Computed values

When LuBiGa2O6 (P-3m1) is calculated with r2SCAN+rVV10, the mean electron effective mass is 0.40 electron masses. We ran WC on GeBiGaSe4 (I-4m2, No. 119) and found that its density of states within about 0.2 eV of the Fermi level is 0.312 states/eV per atom. We ran DFT-r2SCAN on GeSb2S4 (I-4m2) and found that its density is 4.588 g/cm³, its mean distance to the nearest neighbour is 2.699 Å, its lattice constant a is 5.455 Å, its lattice constant c is 10.81 Å and its mean distance from the S site to its first shell of neighbours is 2.719 Å. We ran vdW-DF2 on C49 zirconium disilicide (+1% biaxial strain in the (001) plane) and found that its volume is 18.4 Å³ per atom. When unstrained ZrSi2 (Cmcm) is measured, the volume is 16.71 Å³/atom (diffraction). When PbGe3 (P3m1) is calculated with DFT (LDA), the lowest optical phonon at the zone centre (negative if imaginary) is 36.71 cm⁻¹. When ordered CdS0.75Se0.25 (Amm2, No. 38) (+1.5% uniaxial strain along [010]) is calculated with AM05, the calculated smallest direct gap is 0.990 eV. When dihafnium nitride (Hf2N) (P42/mnm, No. 136) is calculated with MACE-MPA-0 (machine-learned potential), the volume is 15.5 Å³ per atom. When ZrSnS3Se (P3m1, No. 156) (+1.5% uniaxial strain along [1-100], other dimensions held) is calculated with PET-OMat-S+D3(BJ) (machine-learned potential), the energy relative to the unstrained cell is 1.938 meV/atom and the uniaxial stress, positive in tension is 1.801 GPa. We ran DFT-PBE on ordered Hf0.5Zr0.5O2 (P-4m2, No. 115) and found that its calculated band gap is 4.28 eV. We ran DFT-r2SCAN on Y2OTe2 (P-6m2, No. 187) (+2% uniaxial strain along [0001]) and found that its calculated smallest direct gap is 1.034 eV. When Al6Sb5As (Pm, No. 6) (+3% uniaxial strain along [100], other dimensions held) is calculated with HSE06@PBE, the calculated smallest direct gap is 1.206 eV. When YLu2AlN4 (R3m, No. 160) (on the lattice of YSc2AlN4) is calculated with DFT-r2SCAN, the mean distance to the nearest neighbour is 2.227 Å and the mean distance from the Lu site to its 6 nearest neighbours is 2.280 Å. When Al3P2As (Imm2, No. 44) (on the lattice of Ga3P2As) is calculated with MACE-MPA-0 (machine-learned potential), the shear modulus (Hill average) is 42.66 GPa, the Young's modulus (Hill average) is 110.4 GPa, the Poisson's ratio (Hill average) is 0.294, the longitudinal speed of sound in a polycrystal is 7.264 km/s, the transverse speed of sound in a polycrystal is 3.922 km/s and the elastic Debye temperature is 467.0 K. When ordered ZrSi0.5Ge0.5 (Pmmm, No. 47) is calculated with WC, the density of states within about 0.2 eV of the Fermi level is 0.432 states/eV per atom. When D022 Mn3Ga (I4/mmm, No. 139) is calculated with DFT-PBE, the formation energy is -0.12 eV per atom. We ran DFT-PBE on AuBi4 (P4/nbm, No. 125) and found that its volume is 30.1 Å³ per atom. We ran DFT-PBE on Ta2Mo4Co7 (R3m) and found that its density of states within about 0.4 eV of the Fermi level is 1.205 states/eV per atom, its spin polarisation near the Fermi level is -2.04 % and its largest spin moment on one atom is 0.490 μB. When Ta3NbSe10 (Pm) is calculated with DFT-r2SCAN (remark: doubtful: it includes the strain energy of another functional's geometry), the formation energy is -0.59 eV per atom. When ordered TiSe0.5S0.5 (Pmm2, No. 25) (+2.4% biaxial strain in the (010) plane) is calculated with DFT-PBEsol (remark: doubtful), the density of states within about 0.2 eV of the Fermi level is 0.188 states/eV per atom. We ran DFT (LDA) on MnCoSb2As2 (Pm) (at 12 GPa) and found that its density of states within about 0.2 eV of the Fermi level is 0.618 states/eV per atom, its spin polarisation near the Fermi level is -44.89 % and its largest spin moment on one atom is 0.611 μB. We ran DFT-PBEsol on Ba2ZrTiO6 (Pmm2) (at 9 GPa) and found that its calculated smallest direct gap is 2.658 eV. We ran DFT-PBEsol on Al3Ge2 (P4/mbm, No. 127) (remark: doubtful) and found that its density of states within about 0.2 eV of the Fermi level is 0.364 states/eV per atom. When BiTaSe4 (P-6m2, No. 187) (+3% biaxial strain in the (0001) plane) is calculated with rev-vdW-DF2, the density of states within about 0.2 eV of the Fermi level is 0.842 states/eV per atom. When HfMoGe2 (Immm, No. 71) is calculated with LAK, the density of states within about 0.4 eV of the Fermi level is 0.467 states/eV per atom.